First-principles data

PBE0 run on LaScSi2O7 in No. 5 finished: computed smallest direct gap = 7.353 eV
MACE-MPA-0 (machine-learned potential) run on PtTe2 in No. 227 finished: volume = 29 Å³ per atom [experiment: PtTe2 (P-3m1): volume = 24.43 Å³/atom (diffraction)]